Simulation summary

Q: What does HSE06 hybrid DFT give for CdZnSb4 (space group F222)?
A: The calculated band gap is 0.35 eV.

Task: estimate the r2SCAN+rVV10 result for Pt3SbTe2 (space group P-3m1).
Answer: spin polarisation of the current, negative for the minority spin 0.0 %, root-mean-square Fermi velocity 7.50 10⁵ m/s, lowest plasma frequency of any direction 3.51 eV, resistivity times mean free path 13.1 10⁻¹⁶ Ω m², resistivity times mean free path, along the best axis 10.2 10⁻¹⁶ Ω m² and resistivity times mean free path, along the worst axis 30.6 10⁻¹⁶ Ω m²

Q: What does HSE06 hybrid DFT give for CsBa2HfS4Cl (space group I4/mcm)?
A: The calculated least direct gap is 3.37 eV.

Q: What does r2SCAN+rVV10 give for ZrO(ClO2)2 (space group P4bm)?
A: The lowest optical vibration is -91 cm⁻¹ and the highest vibration at Γ, with the longitudinal shift is 895 cm⁻¹.

Q: What does DFT (PBE) give for HfTa2Mo2Re (space group P4/mmm)?
A: The volume is 17.1 Å³ per atom.

Task: estimate the r2SCAN meta-GGA result for Ba2PtRhN2 (space group Pmmm).
Answer: phonon-limited resistivity at 300 K along the best direction in r2SCAN 3.66 μΩ cm, ratio of the highest to the lowest resistivity by direction in r2SCAN 15.78, phonon-limited resistivity at 77 K by Ziman's formula in r2SCAN 0.78 μΩ cm, rise of the phonon-limited resistivity with temperature at 300 K in r2SCAN 0.445 % per K, Drude lifetime of the electrons at 300 K in r2SCAN 39.5 fs and plasma energy in r2SCAN 4.59 eV

Task: estimate the r2SCAN+rVV10 result for Rh2SbTe2 (space group P6_3/mmc).
Answer: volume 22.1 Å³ per atom

Q: What does r2SCAN meta-GGA give for NaTlSe2 (space group I4_1/amd)?
A: The energy of formation is -0.66 eV per atom.

Task: estimate the r2SCAN meta-GGA result for ordered Zr0.5Ti0.5O2 (space group P2_12_12).
Answer: energy of formation -3.48 eV per atom
Experimentally, ZrTiO4 (orthorhombic alpha-PbO2 type, disordered, Pbcn) has a formation enthalpy of -2015 kJ/mol (powder, 298 K, oxide-melt solution calorimetry with tabulated oxide enthalpies).

Task: estimate the HSE06+D3 result for ThZrSe6 (space group Pm).
Answer: energy of formation -1.36 eV per atom

Task: estimate the r2SCAN+rVV10 result for PdSnSe (space group P2_13).
Answer: volume 20.9 Å³ per atom

Task: estimate the r2SCAN meta-GGA result for Li2OsSi (space group F-43m).
Answer: calculated band gap 0.00 eV

Task: estimate the r2SCAN meta-GGA result for elpasolite-type K2NaGaF6.
Answer: volume 13.9 Å³ per atom

Q: What does r2SCAN+rVV10 give for ordered InSe0.5S0.5 (space group Pmma)?
A: The hole mass in the heaviest direction is 0.81 mₑ, the holes' distance to the next band at their edge is 0.27 eV, the electrons' least distance to the next band, among the states near their edge is 0.66 eV, the holes' least distance to the next band, among the states near their edge is 0.04 eV, the mean mass of the heavier carrier is 0.33 mₑ and the contrast between the electrons' and the holes' directions is 23.7.

Task: estimate the r2SCAN+U result for O3-type NaFeO2.
Answer: mean electron mass 2.37 electron masses

Task: estimate the r2SCAN+rVV10 result for Cs4Pd3Se2Br6 (space group C2/m).
Answer: volume 34.6 Å³ per atom

Q: What does r2SCAN+rVV10 give for Y3RuI3 (space group P2_1/m)?
A: The volume is 31.5 Å³ per atom.

Task: estimate the r2SCAN meta-GGA result for NaMgAlF6 (space group R3).
Answer: density 3.02 g/cm³, energy above competing phases 11 meV/atom and cohesive energy 4.97 eV/atom

Task: estimate the r2SCAN+U result for perovskite YTiO3 (space group Pnma).
Answer: calculated band gap 1.20 eV
Experiment gives it a band gap of 1.0 eV (orthorhombic perovskite, Mott gap).

Q: What does r2SCAN meta-GGA give for SrCO3 (space group Ama2) (remark: without LO-TO splitting)?
A: The top optical phonon is 1547 cm⁻¹.
In the lab, SrCO3 (Pnma) shows a highest zone-centre phonon of 1546 cm⁻¹ (298 K, Raman spectroscopy).

Task: estimate the r2SCAN+rVV10 result for KCuTe2 (space group P4/nmm).
Answer: energy of formation -0.56 eV per atom

Q: What does DFT (PBE) give for SrCaPd (space group Pnma)?
A: The net moment is 0.00 μB per atom.

Q: What does r2SCAN meta-GGA give for Li4Hf16Pd17Sn17 (space group I-4)?
A: The net moment is 0.00 μB per atom.

Q: What does phonons alone in PBEsol, at 300 K give for FeB-type YNi?
A: The mean free path of electrons at 300 K is 4.4 nm.